Within r²SCAN, C (Fd-3m) (no spin) is found to have a mass per unit volume of 3.54 g/cm³ and a cohesive energy E$_c$ of 7.50 eV/atom. In experiments on C (diamond, Fd-3m), the density is 3.52 g/cm³ (natural) and the cohesive energy is 713 kJ/mol, or 7.39 eV per atom (enthalpy of atomization).

Cl$_5$GdRuY$_3$ (P1) was studied in r2SCAN+U, where its compression modulus equals 21 GPa.

VSb3S6 (Cmcm) was studied in r2SCAN+rVV10, where its largest local moment equals 1.64 μB, its volume magnetization μ$_{0M}$ equals 0.09 T and its E(lowest non-FM order) − E(FM) equals 4 meV per magnetic atom.

Within r²SCAN, scheelite-type ScVO4 (I41/a) is found to have a calculated minimum direct band gap of 2.77 eV. Measurements on ScVO4 (I41/amd) find an optical gap of 3.49 eV (77 K, lowest band of the luminescence excitation spectrum).

C$_4$Ga$_5$ (P$\bar{1}$) was studied in r²SCAN, where its volume equals 14.9 Å^3/atom.

BiNbSe4 (P-1) was studied in r2SCAN+rVV10, where its calculated minimum direct band gap equals 0.90 eV.

O$_4$RuW (P$\bar{4}$2$_1$m) was studied in r2SCAN+U, where its volume equals 10.8 Å^3/atom.

Ir2AsO5 (P21/c) was studied in r2SCAN+rVV10, where its E$_f$ equals -0.97 eV/atom.

Within r²SCAN, CuSiW (P4/nmm) is found to have an E$_f$ of -0.10 eV/atom.

Within r2SCAN+rVV10, Hg2AsBr (I-42d) is found to have a shear modulus G of 4 GPa and an elastic modulus of 12 GPa.

wurtzite silicon carbide was studied in r2SCAN+rVV10, where its E$_f$ equals -0.32 eV/atom. Experimentally, SiC (β, cubic, F-43m) has a formation enthalpy of -65.3 kJ/mol (298 K).

The (3 1 1) surface plane of CoFeSb (F$\bar{4}$3m) was studied in r²SCAN, where its γ$_{surf}$ equals 1.49 J m⁻².

Ru3Ir (P63/mmc) was studied in r²SCAN, where its shear modulus G equals 199 GPa and its elastic modulus equals 503 GPa.

Within r2SCANh, BaCo$_2$O$_3$ (Fdd2) is found to have a largest local moment of 2.43 μB, a volume magnetization μ$_{0M}$ of 0.00 T and an E(lowest non-FM order) − E(FM) of -32 meV per magnetic atom.

Within r²SCAN, Mn$_4$Sn (I4/m) is found to have a compression modulus of 77 GPa.

The (100) surface of CsCl-type RuSi (Pm-3m) was studied in r²SCAN, where its γ$_{surf}$ equals 1.89 J m⁻².

The (1 0 0) surface plane of NiP (nickel monophosphide) (Cmc2$_1$) (non-spin-polarized) was studied in r²SCAN, where its vacuum work function equals 5.12 eV.

Within a test of r2SCAN's magnetic order (no splitting calculated), BaFeN (Cmcm) (remark: not an altermagnet) is found to have an average altermagnetic spin splitting (HSE06) of 0.000 eV.

CsFeSe$_2$ (C2/c) was studied in r²SCAN, where its compression modulus equals 16 GPa.

Within r2SCAN+rVV10, Sc$_3$CHS$_2$ (R3m) is found to have a shear modulus G of 97 GPa and an elastic modulus of 232 GPa.

In$_4$O$_5$W (P2/c) was studied in r²SCAN (remark: the magnetic order is undecided), where its net magnetic moment μ equals 0.02 μ_B/atom.

Hf3N4 (C2/m) was studied in r²SCAN, where its mass per unit volume equals 11.77 g/cm³ and its cohesive energy E$_c$ equals 7.31 eV/atom. Experimentally, Hf3N4 (cubic (c-Hf3N4), I-43d) has a density of 13.06 g/cm³.

Nb$_2$Se$_5$Ta (P2$_1$/m) was studied in r2SCAN+rVV10, where its volume equals 21.2 Å^3/atom.

ZrAsF (P2) was studied in r2SCAN+rVV10, where its net magnetic moment μ equals 0.00 μ_B/atom.